| Crystal | Symmetry | System | Theory | Remark | Result | expt. |
|---|---|---|---|---|---|---|
| SiGe5N8 | Pm | - | PBE | - | lattice constant a 8.068 Å; lattice constant b 3.091 Å; c 8.082 Å; mass per unit volume 4.784 g/cm^3; average nearest-neighbor distance ⟨d_NN⟩ 1.827 Å; cell angle beta (conventional cell) 119.9 ° | - |
| SiSn | P-3m1 | - | PBEsol | - | lattice constant a 4.150 Å; c 7.090 Å; mass per unit volume 4.611 g/cm^3; average nearest-neighbor distance ⟨d_NN⟩ 2.533 Å; shortest interatomic distance involving Sn 2.590 Å | - |
| Ca3RhFeO6 | R-3c | - | PBE+U | - | lattice constant a 9.222 Å; c 10.89 Å | a = 9.188, c = 10.775 Å (diffraction) |
| hafnium titanium sulfide Hf₂TiS₆ | C2/m | (001)-plane biaxial strain: +1% | r²SCAN+D3(BJ) | - | lattice constant a 18.63 Å; lattice constant b 3.592 Å; c 5.777 Å; mass per unit volume 5.130 g/cm^3; average nearest-neighbor distance ⟨d_NN⟩ 2.482 Å; min. Hf–1NN distance 2.516 Å | - |
| sodium cobalt manganese oxide Na₃Co₃MnO₈ | R3̄m | - | PBE+U | - | lattice constant a 5.756 Å; c 16.25 Å | - |
| titanium tungsten niobium oxide TiW₂NbO₈ | Pmmm | +3% [010] uniaxial strain | r2SCAN | - | lattice constant a 2.787 Å; lattice constant b 7.062 Å; c 6.934 Å; mass per unit volume 7.744 g/cm^3; average nearest-neighbor distance ⟨d_NN⟩ 1.998 Å; min. W–1NN distance 1.964 Å | - |
| cesium copper bromide CsCu₂Br₃ | Cmcm | - | PBEsol | - | lattice constant a 10.38 Å; lattice constant b 12.75 Å; c 5.241 Å; mass per unit volume 4.782 g/cm^3; average nearest-neighbor distance ⟨d_NN⟩ 2.618 Å | a = 9.871, b = 12.348, c = 5.813 Å (diffraction, on the paper's own axes) |
| sodium gold chloride NaAuCl₂ | Amm2 | pressure: 2 GPa | PBEsol | doubtful | lattice constant a 3.939 Å; c 11.40 Å; maximum first-shell Na–neighbour separation r_max 3.096 Å | - |
| zuktamrurite (iron diphosphide) | - | (001)-plane biaxial strain: +3% | PBEsol | - | lattice constant a 5.070 Å; lattice constant b 5.752 Å; c 2.651 Å; mass per unit volume 5.059 g/cm^3; average nearest-neighbor distance ⟨d_NN⟩ 2.263 Å; min. Fe–1NN distance 2.263 Å | FeP2 (oP6, Pnnm): a = 4.99 Å (on the paper's own axes); unstrained FeP2 (Pnnm): density 5.12 g/cm³ (X-ray) |
| InGaN2 | P3m1 | -1.2% uniaxial strain along [1-100] | PBE | - | lattice constant a 3.371 Å; c 11.15 Å; mass per unit volume 6.382 g/cm^3; average nearest-neighbor distance ⟨d_NN⟩ 2.030 Å; min. Ga–1NN distance 1.946 Å; maximum first-shell Ga–neighbour separation r_max 2.049 Å | - |
| Hg₃Bi₂S₂Cl₈ | C2/m | - | r²SCAN+D3(BJ) | - | lattice constant a 13.03 Å; lattice constant b 7.426 Å; c 9.291 Å; mass per unit volume 5.681 g/cm^3; average nearest-neighbor distance ⟨d_NN⟩ 2.588 Å; cell angle beta (conventional cell) 117.2 ° | a = 12.938, b = 7.383, c = 9.261 Å (on the paper's own axes); Hg3Bi2S2Cl8 (monoclinic): density 5.744 g/cm³ (X-ray density) |
| Fe2SiP | Pmc21 | spins ferromagnetic | PBE | - | lattice constant a 2.948 Å; lattice constant b 5.912 Å; c 5.275 Å; mass per unit volume 6.167 g/cm^3; average nearest-neighbor distance ⟨d_NN⟩ 2.253 Å | - |
| GeS (germanium monosulfide) | - | atomically thin sheet | r2SCAN | - | lattice constant a 3.533 Å; lattice constant b 4.680 Å; average nearest-neighbor distance ⟨d_NN⟩ 2.407 Å; z_max − z_min of the atomic positions 2.606 Å; min. S–1NN distance 2.407 Å; maximum first-shell S–neighbour separation r_max 2.411 Å | - |
| HfTa3C2N2 | P3m1 | -0.8% uniaxial strain along [0001] | PBE | - | lattice constant a 3.093 Å; c 11.27 Å; mass per unit volume 13.75 g/cm^3; average nearest-neighbor distance ⟨d_NN⟩ 2.263 Å; min. C–1NN distance 2.228 Å; maximum first-shell C–neighbour separation r_max 2.302 Å | - |
| CsRbPb2Cl6 | P4/mmm | - | PBEsol | - | lattice constant a 5.610 Å; c 11.23 Å; mass per unit volume 3.973 g/cm^3; average nearest-neighbor distance ⟨d_NN⟩ 3.033 Å | - |
| HgNiAs₂O₇ | C2/c | - | PBE+U | - | lattice constant a 15.15 Å; lattice constant b 4.903 Å; c 9.040 Å; cell angle beta (conventional cell) 99.40 ° | - |
| GaBNP | P6̄m2 | (0001)-plane biaxial strain: -0.5% | PBE+D3(BJ) | - | lattice constant a 3.185 Å; c 6.975 Å; mass per unit volume 3.402 g/cm^3; average nearest-neighbor distance ⟨d_NN⟩ 1.839 Å; min. B–1NN distance 1.839 Å; maximum first-shell B–neighbour separation r_max 1.839 Å | - |
| Hf2S | P63/mmc | - | PBE | - | lattice constant a 3.386 Å; c 11.81 Å; mass per unit volume 11.02 g/cm^3; average nearest-neighbor distance ⟨d_NN⟩ 2.633 Å; min. S–1NN distance 2.633 Å; maximum first-shell S–neighbour separation r_max 2.633 Å | a = 3.377, c = 11.851 Å (powder, X-ray diffraction), density 11 g/cm³ (x-ray) |
| In₂NAs | P3m1 | (0001)-plane biaxial strain: +1% | PBEsol | - | lattice constant a 3.904 Å; c 6.534 Å; mass per unit volume 6.134 g/cm^3; average nearest-neighbor distance ⟨d_NN⟩ 2.298 Å; min. In–1NN distance 2.165 Å; maximum first-shell In–neighbour separation r_max 2.315 Å | - |
| bixbyite yttrium oxide | - | - | PBEsol | - | lattice constant a 10.54 Å; mass per unit volume 5.117 g/cm^3; average nearest-neighbor distance ⟨d_NN⟩ 2.241 Å; min. Y–1NN distance 2.238 Å; maximum first-shell Y–neighbour separation r_max 2.318 Å | a = 10.604 Å (bixbyite), density 5.01 g/cm³ (cubic, Mn2O3 type, X-ray cell dimensions) |
| Cd2SSe | P4/mmm | +2% biaxial strain in the (001) plane | PBEsol | - | lattice constant a 3.984 Å; c 5.451 Å; mass per unit volume 6.447 g/cm^3; average nearest-neighbor distance ⟨d_NN⟩ 2.726 Å; min. Cd–1NN distance 2.726 Å; maximum first-shell Cd–neighbour separation r_max 2.817 Å | - |
| GeC4 | R3m | - | PBE | - | lattice constant a 2.850 Å; c 35.09 Å; mass per unit volume 4.872 g/cm^3; average nearest-neighbor distance ⟨d_NN⟩ 1.636 Å | - |
| InNbO4 | P2/c | - | PBE | - | lattice constant a 4.896 Å; lattice constant b 5.875 Å; c 5.202 Å; mass per unit volume 6.032 g/cm^3; average nearest-neighbor distance ⟨d_NN⟩ 1.968 Å; cell angle beta (conventional cell) 91.05 ° | a = 4.836, b = 5.771, c = 5.144 Å (powder X-ray diffraction, on the paper's own axes) |
| HfO2 | Pbcn | at 6 GPa | r2SCAN | - | lattice constant a 4.905 Å; lattice constant b 5.625 Å; c 5.149 Å; mass per unit volume 9.841 g/cm^3; average nearest-neighbor distance ⟨d_NN⟩ 2.018 Å; average Hf-site bond length (6 nearest neighbors) 2.080 Å | HfO2 (phase not stated) at ambient pressure: density 10 g/cm³ |
| intermetallic TiTa₂IrCo₈ | Cm | - | PBE | - | lattice constant a 8.942 Å; lattice constant b 5.197 Å; c 6.316 Å; mass per unit volume 12.15 g/cm^3; average nearest-neighbor distance ⟨d_NN⟩ 2.545 Å; cell angle beta (conventional cell) 90.22 ° | - |
| hafnium tantalum zirconium silicide HfTa₂ZrSi₄ | Pmm2 | - | r2SCAN | - | lattice constant a 3.041 Å; lattice constant b 8.506 Å; c 5.220 Å; mass per unit volume 9.148 g/cm^3; average nearest-neighbor distance ⟨d_NN⟩ 2.719 Å; min. Si–1NN distance 2.683 Å | - |
| Hf₂Zr₂S₃Se₅ | P3m1 | (0001)-plane biaxial strain: +1% | PBE+D3(BJ) | - | lattice constant a 3.721 Å; c 23.68 Å; mass per unit volume 6.026 g/cm^3; average nearest-neighbor distance ⟨d_NN⟩ 2.618 Å; min. S–1NN distance 2.548 Å; maximum first-shell S–neighbour separation r_max 2.559 Å | - |
| LaAlO₃ (lanthanum aluminate) | Imma | pressure: 2 GPa | PBEsol | - | lattice constant a 5.321 Å; lattice constant b 7.514 Å; c 5.344 Å; mass per unit volume 6.649 g/cm^3; average nearest-neighbor distance ⟨d_NN⟩ 2.004 Å; shortest interatomic distance involving Al 1.892 Å | LaAlO3 (pseudocubic perovskite, R-3c) at ambient pressure: density 6.51 g/cm³ (single crystal, 298 K) |
| AgCu7O4 | R-3m | -3% uniaxial strain along [1-100] | PBE | - | lattice constant a 6.021 Å; c 15.78 Å; mass per unit volume 6.080 g/cm^3; average nearest-neighbor distance ⟨d_NN⟩ 1.888 Å; min. O–1NN distance 1.833 Å; maximum first-shell O–neighbour separation r_max 1.913 Å | - |
| BiSb₃SeTe₅ | R3m | (0001)-plane biaxial strain: +2% | PBE+D3(BJ) | - | lattice constant a 4.343 Å; c 58.03 Å; mass per unit volume 6.786 g/cm^3; average nearest-neighbor distance ⟨d_NN⟩ 3.044 Å; min. Te–1NN distance 3.017 Å; maximum first-shell Te–neighbour separation r_max 3.239 Å | - |
| barium lanthanum niobium oxide Ba₂LaNbO₆ | C2/m | (001)-plane biaxial strain: +2% | PBEsol | - | lattice constant a 10.68 Å; lattice constant b 6.175 Å; c 6.111 Å; mass per unit volume 6.155 g/cm^3; average nearest-neighbor distance ⟨d_NN⟩ 2.175 Å; min. Ba–1NN distance 2.662 Å | - |
| intermetallic CoNi₃ | Cmmm | - | PBEsol | - | lattice constant a 4.891 Å; lattice constant b 6.960 Å; c 2.437 Å; mass per unit volume 9.408 g/cm^3; average nearest-neighbor distance ⟨d_NN⟩ 2.437 Å; shortest interatomic distance involving Ni 2.437 Å | - |